DFT (PBEsol) predicts that monoclinic Zr<sub>2</sub>CoP in P2<sub>1</sub>/m has a bulk modulus of 166 GPa. r²SCAN+rVV10 predicts that monoclinic ordered CdSiSb<sub>0.5</sub>P<sub>1.5</sub> in C2 has a bulk modulus of 75 GPa. r²SCAN+rVV10 predicts that monoclinic AgSbSe in C2/m has a bulk modulus of 39 GPa. r²SCAN+rVV10 predicts that tetragonal PbSn<sub>3</sub> in P-4m2 has a bulk modulus of 41 GPa. r²SCAN+rVV10 predicts that monoclinic Sr<sub>2</sub>Pt<sub>6</sub>Al in C2/m has a bulk modulus of 143 GPa. DFT (PBEsol) gives tetragonal Cu<sub>15</sub>CdGa<sub>4</sub> in P4/mmm a bulk modulus of 148 GPa. r2SCAN meta-GGA predicts that cubic CeMgNi<sub>4</sub> in F-43m has a bulk modulus of 138 GPa. r²SCAN+rVV10 predicts that calcite-type ScBO<sub>3</sub> has a bulk modulus of 181 GPa. Measurements on it find a bulk modulus of 166 GPa (synchrotron powder XRD in a diamond anvil cell at room temperature). r2SCAN meta-GGA predicts that hexagonal La<sub>3</sub>BeAlS<sub>7</sub> in P6<sub>3</sub> has a bulk modulus of 56 GPa. r2SCAN meta-GGA predicts that tetragonal ordered ZnSe<sub>0.2</sub>S<sub>0.8</sub> in I-4 has a bulk modulus of 76 GPa. DFT-LDA predicts that monoclinic HfZr<sub>2</sub>O in C2/c has a bulk modulus of 156 GPa. r2SCAN meta-GGA gives rhombohedral ScHfN<sub>2</sub> in R-3m a bulk modulus of 244 GPa.